Calculated properties

rock-salt ScO was studied in r²SCAN, where its energy width ΔE of the transparent range above the lowest plasmon resonance equals 2.75 eV, its photon-energy span of the hyperbolic band equals 0.00 eV, its C* value in CIELAB colour space equals 4, its lightness index L* equals 96, its colour coordinate a* equals 0.00 and its CIELAB b* equals 4.
AgBi5S8 in C2/m (temperature: 600, bands: hse06, carriers: holes, doping: 19) was studied in strained cells' stresses (r2SCAN), where its longitudinal modulus used as AMSET input equals 66 GPa.
CuPdO2 in P4_2/mmc was studied in r2SCAN+U, where its crystallographic density Dx equals 7.19 g/cm³.
Within phonons alone in r2SCAN, at 300 K, CaCu4Au in P-6m2 is found to have a r2SCAN electron mean free path at room temperature of 15.4 nm.
Within HSE, BiTa3Se6 in P63/mcm is found to have a magnetic moment of 0.00 μB/atom.
Ce2O2Te in I4/mmm was studied in HSE, where its calculated bandgap equals 2.46 eV. Experiment gives it a band gap of 2.1 eV (powder, diffuse reflectance).
MnGeO4 in Cmmm was studied in r2SCAN+U, where its largest local moment equals 2.57 μB, its magnetization equals 0.00 T and its energetic preference for ferromagnetism over the lowest-lying alternative ordering equals -7 meV per magnetic atom.
a Co3PtGa4(110) slab in P4/mmm was studied in r²SCAN, where its specific surface energy equals 1.35 J/m2.
Within HSE, K2V3O8 fresnoite is found to have a ΔEf of -2.49 eV atom⁻¹.
LiIn3AlAs3Se2 in Imm2 was studied in r2SCAN+rVV10, where its ΔEf equals -0.67 eV atom⁻¹.
Cu3VO4 in I-42m was studied in r2SCAN+U, where its calculated Kane parameter Ep for the transition across the lowest direct bandgap equals 0.03 eV, its calculated energy of the absorption threshold above the fundamental gap equals 0.64 eV, its double refraction for 589 nm light equals 0.701 and its index of refraction n for 589 nm light equals 2.04.
Dy2O2Se in P-3m1 was studied in r²SCAN, where its electronic contribution to the dielectric constant from r2SCAN equals 5.12.
Within GGA-PBEsol, PaAuSn in P6_3/mmc is found to have a volume of 21.8 A^3/atom.
Within HSE, KCaVO4 in Cc is found to have a magnetic moment of 0.00 μB/atom.
Within Boltzmann equation in PET-MAD, on a structure that the potential relaxed and DFT didn't, LiTaSe2 in P63/mmc (temperature: 300) is found to have a mean phonon thermal conductivity κph at room temperature from the Peierls-Boltzmann equation with a learned interatomic potential of 8.38 W/m·K, a MLIP-BTE lattice thermal conductivity κL in the best-conducting direction at room temperature of 10.93 W/m·K, a smallest eigenvalue of κ_lat (ML potential, phonon BTE, T = 300 K) of 3.29 W/m·K, a highest-to-lowest directional ratio of lattice thermal conductivity κl at room temperature obtained by solving the BTE with a machine learning potential (MLP) of 3.32, a mean phonon thermal conductivity κph at room temperature for isotopically pure material (Boltzmann transport, machine-learned force field) of 8.66 W/m·K and a mean frequency-normalised phonon linewidth at room temperature from MLIP-based Boltzmann transport of 2.47 %.
xenotime YPO4 was studied in r2SCAN+rVV10, where its magnetic moment equals 0.00 μB/atom.
Within Boltzmann equation in PET-MAD, on a structure that the potential relaxed and DFT didn't, Li2CuBi in F-43m (temperature: 300) is found to have a relative coherence contribution to the lattice thermal conductivity at room temperature (BTE, machine-learned potential) of 9.06 %, a fractional four-phonon scattering rate Γ4/Γ_tot of heat-carrying phonons at room temperature from the Boltzmann transport equation (BTE) using an ML interatomic potential of 24.6 %, a phonon mean free path at 50% cumulative lattice thermal conductivity at room temperature (BTE, machine-learning potential) of 9.5 nm, a BTE-calculated a-axis lattice thermal conductivity κL at room temperature using a machine learning potential (MLP) of 2.48 W/m·K, a κL along b at room temperature (BTE, MLIP) of 2.48 W/m·K and a c-axis κ_lat at room temperature from Boltzmann transport with a machine-learned force field of 2.48 W/m·K.
Ba8AgP5 in P2_1/m was studied in r2SCAN+rVV10, where its magnetic moment equals 0.00 μB/atom.
SrPbHg6Ti8O24 in R-3 was studied in r²SCAN, where its crystallographic density Dx equals 8.06 g/cm³.
CuGe2AsTe in P2_1/c was studied in r2SCAN+rVV10, where its modulus of elasticity in shear equals 13 GPa and its Young's modulus (Y) equals 35 GPa.
GeTaS3 in Pnma was studied in r²SCAN, where its B0 equals 24 GPa.
Within r2SCAN+rVV10, an ordered AlAs0.2P0.8(110) slab in Cmc2_1 is found to have a specific surface energy of 1.04 J/m2.
MgCu3H in Pm-3m was studied in r²SCAN, where its crystallographic density Dx equals 6.54 g/cm³, its formation energy ΔEcp relative to the most competing phases equals 200 meV/atom and its density of states at the Fermi level equals 0.22 per eV per atom.
The (001) surface of Mn5Fe4Sb2Se5 in I4/mmm was studied in r²SCAN, where its specific surface energy equals 0.28 J/m2.
CsIr5S8 in C2/m (temperature: 600, bands: hse06, carriers: holes, doping: 19) was studied in strained cells' stresses (r2SCAN), where its longitudinal modulus used as AMSET input equals 140 GPa.
Within r²SCAN, Ba4Ca2NdAgHf8O24 in Pmm2 is found to have a B0 of 169 GPa.
Tl2GaGe2Si2BO12 in C2/c was studied in HSE, where its calculated Eg^dir equals 5.60 eV.
Within r²SCAN, CoIr4 in I4/m (remark: the magnetic order is undecided) is found to have a magnetic moment of 0.00 μB/atom.
Within r²SCAN, Rb4Zn6Ga4SnBi8Sb4 in I-42m is found to have a magnetic moment of 0.00 μB/atom.
MgAlB4 in P6/mmm (spin-orbit: if heavy) was studied in phonons alone in r2SCAN, at 300 K, where its intrinsic (phonon-limited) resistivity ρe-ph at room temperature (r²SCAN plus SOC correction, if any) equals 3.75 micro-ohm cm and its electronic mean free path ℓ at room temperature from r²SCAN, with any spin–orbit coupling correction included equals 45.4 nm.
Within r²SCAN, a SrIr2O4(111) slab in Pnma is found to have a specific surface energy of 1.38 J/m2.
Within r2SCAN's bands fitted to HSE06's (with spin-orbit coupling), YAgSe2 in P3m1 (temperature: 900, bands: hse06, carriers: holes, doping: 19) is found to have a band gap used in the calculation (HSE06 with spin-orbit coupling) of 2.52 eV.